DFT results

V3Cr4KO12 in R-3 by PBE+U => net moment 0.80 μB/atom
MoReS3Se in P3m1 by LDA => net moment 0.04 μB/atom
Fe2Co3Pt in Cmmm by PBEsol => net moment 1.85 μB/atom
TiN in I4/mmm by PBE+D3(BJ) => net moment 0.09 μB/atom
SnMn3N in Pm-3m, same cell size and shape as Mn3GaN by PBE => net moment 0.47 μB/atom; vs experiment: unstrained SnMn3N (perovskite, Pm-3m): saturation moment per atom = 0.396 μB (ferromagnetic, per Mn atom)
GaAlMn6C2 in Fm-3m, ε_[111] = +1.6%, uniaxial by optB88-vdW => net moment 0.78 μB/atom
MnCd2MgS4 in Pm, shear strain of +1.8% between the [100] and [001] directions by PBE => net moment 0.62 μB/atom
Fe2BiAlO6 in R3 by r2SCAN0 => net moment 0.00 μB/atom
L12 FePd3 by PBE => net moment 1.08 μB/atom; vs experiment: net moment = 1.1 μB/atom (reduced to 0 K, by magnetic induction measurements)
CoMgO2 in Pmc21, biaxial ε∥ = -2.25%, (001) plane by r2SCAN0 => net moment 0.00 μB/atom
RbTl2CoO3 in Pmmn by PBE+U => net moment 0.00 μB/atom
Ir2FeMoB2 in Pmn21, biaxial ε∥ = +2%, (010) plane by LAK => net moment 0.39 μB/atom